Calculated properties

MACE-MPA-0 (machine-learned potential) predicts that HfTaTiVSi8 in Cm (uniaxially strained by +2% along [010]) has an average volume per atom of 15 Å^3/atom.
DFT-PBE gives HfNF in P-1 (+2% equibiaxial strain in (001)) a lattice parameter along the a axis of 5.685 angstrom, a cell length b of 5.725 angstrom, a c-axis length of 5.739 angstrom, a volumetric mass density of 8.293 g/cm³, an average nearest-neighbor distance ⟨dNN⟩ of 2.080 angstrom and a minimum first-shell coordination distance d_min of F of 2.107 angstrom.
DFT-PBE gives ScIn2GaO6 in R3 (-2% biaxial strain in the (0001) plane) a lattice parameter along the a axis of 5.298 angstrom, a c-axis length of 14.65 angstrom, a volumetric mass density of 6.157 g/cm³, an average nearest-neighbor distance ⟨dNN⟩ of 2.052 angstrom, a minimum first-shell coordination distance d_min of In of 2.108 angstrom and a d_max from In to its first coordination shell of 2.307 angstrom.
DFT (r2SCAN) predicts that Cu2ZrP2 in P-3m1 (+2.4% strain along [0001], no Poisson relaxation) has a D(E) averaged from about 0.2 eV below to about 0.2 eV above EF of 0.130 states/eV per atom.
WC predicts that Ba2ZnS3 in Pnma (-0.5% equibiaxial strain in (001)) has an average volume per atom of 26 Å^3/atom. In the lab, unstrained Ba2ZnS3 (Pnma) shows a volume of 26.74 Å³/atom (diffraction).
DFT (LDA) gives half-Heusler ScPdSb a calculated minimum direct band gap of 1.197 eV.
PET-MAD-S 1.6 (machine-learned potential) gives PdNiSi2 in Pmc21 (-2.4% uniaxial strain along [100], other dimensions held) a strain energy per atom of 4.433 meV atom⁻¹ and a uniaxial stress (tension positive) of -4.492 GPa.
SevenNet-0 (machine-learned potential) gives tetradymite-type Sb2SeTe2 (remark: doubtful: it includes the strain energy of another functional's geometry) an E_f of -0.2 eV/atom.